Computed values

[B3LYP] CeS (space group Fm-3m): heat of formation = -2.35 eV atom⁻¹ [measured: formation enthalpy -456.5 kJ/mol, or -2.366 eV/atom (cubic, 298 K)]
[rVV10] rhombohedral MnPSe3 (space group R-3, No. 148) (remark: in its own antiferromagnetic order): magnetization M = 0.00 μB per atom
[RPBE] filled skutterudite CeRu4P12: atomic volume = 15.8 Å³/atom
[BEEF-vdW] monoclinic Cs2CO3 (space group P2_1/c, No. 14): theoretical smallest valence-to-conduction band separation at the same k-point = 3.15 eV
[r2SCAN+D3] lawrencite (FeCl2) (space group R-3m, No. 166) (remark: D3 may have made this false): lattice constant a = 3.548 Å, lattice parameter c = 17.468 Å [measured: a = 3.59, c = 17.56 Å (lawrencite)]
[LC-ωPBE] orthorhombic Na2ZnSn2S6 (space group Fdd2, No. 43), on the r2SCAN+rVV10 structure: theoretical bandgap = 7.81 eV [measured: band gap 2.71 eV (orthorhombic)]
[revTPSS] orthorhombic CaZrO3 (space group Pnma, No. 62): isotropic shear modulus = 88.8 GPa, Young's modulus of a randomly oriented polycrystal = 224 GPa, Poisson's ratio (polycrystalline average) = 0.260, elastic stiffness coefficient c11 = 296 GPa, elastic stiffness coefficient c12 = 86.3 GPa, elastic stiffness coefficient c13 = 113 GPa [measured: Young's modulus 180 GPa (ceramic)]
[revPBE] rock salt EuTe: magnetization M = 3.50 μB per atom
[BLYP] wolframite-type MnMoO4 (space group P2/c): μ_spin(Mn) = 3.82 μ_B
[hybrid DFT (HSE06)] monoclinic HfO2: atomic volume = 11.5 Å³/atom [measured: volume 11.53 Å³/atom (diffraction)]
[vdW-DF3-opt2] α-La2S3: vL = 4.97 km/s, transverse speed of sound = 2.70 km/s, ΘD = 308 K [measured: Debye temperature 317 K (α)]
[rVV10] epsilon-FeSi (space group P2_13, No. 198): lattice constant a = 4.466 Å [measured: a = 4.483 Å]
[B3LYP] lacunar spinel GaV4S8 (space group F-43m, No. 216): theoretical smallest valence-to-conduction band separation at the same k-point = 1.71 eV [measured: band gap 0.26 eV (cubic lacunar spinel, single crystal, 300 K, infrared reflectivity)]
[HSEsol] tetragonal Cr5Ge3 (space group I4/mcm, No. 140): atomic volume = 15.1 Å³/atom
[RPBE] wulfenite (PbMoO4) (space group I41/a): theoretical bandgap = 3.04 eV
[hybrid DFT (HSE06)] 1:2 ordered perovskite Ba3MgNb2O9: theoretical smallest valence-to-conduction band separation at the same k-point = 4.57 eV
[DFT (r2SCAN)] siderite (FeCO3): theoretical smallest valence-to-conduction band separation at the same k-point = 1.06 eV
[MS2] half-Heusler LiCdP (space group F-43m): lattice constant a = 6.065 Å [measured: a = 6.087 Å (experimental value quoted from Pearson's Handbook)]
[r2SCAN+U, with PBEsol+U's ε∞] BiMnO3 (space group C2/c): total (electronic + ionic) dielectric constant = 41.5 [measured: static permittivity 30 (monoclinic perovskite, ceramic, dielectric spectroscopy with THz and IR spectra)]
[r2SCAN+D4] defect chalcopyrite HgIn2Te4 (space group I-4): lattice constant a = 6.311 Å, lattice parameter c = 12.497 Å [measured: a = 6.186, c = 12.37 Å (defect chalcopyrite, 298 K, structure assignment uncertain)]
[AM05] monoclinic Bi2CdS4 (space group C2/m, No. 12): theoretical smallest valence-to-conduction band separation at the same k-point = 1.50 eV
[HISS] monoclinic Tl2SnS3 (space group C2/m, No. 12), on the r2SCAN+rVV10 structure: theoretical smallest valence-to-conduction band separation at the same k-point = 1.75 eV [measured: band gap 1.44 eV (monoclinic)]
[AM05] Ba5In4Te4S7 (space group Imm2): lattice constant a = 4.370 Å, length of lattice vector b = 39.091 Å, lattice parameter c = 7.362 Å [measured: a = 4.376, b = 39.11, c = 7.345 Å (293 K, diffraction, on the paper's own axes)]
[DFT (r2SCAN)] Ba2NiWO6 (space group Fm-3m): vL = 5.64 km/s, transverse speed of sound = 3.14 km/s, ΘD = 439 K